PdPtV₆ [Pm3̄, no. 200] was studied in MACE-MPA-0 (machine-learned potential), where its bulk modulus B0 equals 178 GPa.

When AlNbTiC (alloy, P63/mmc) is measured, the bulk modulus is 183 GPa (synchrotron XRD in diamond anvil cell). AlNbTiC [P6̄m2, no. 187] (P6̄m2 configuration, 0% heteroatomic pairs) was studied in PET-MAD-S 1.6 (machine-learned potential), where its bulk modulus B0 equals 155 GPa.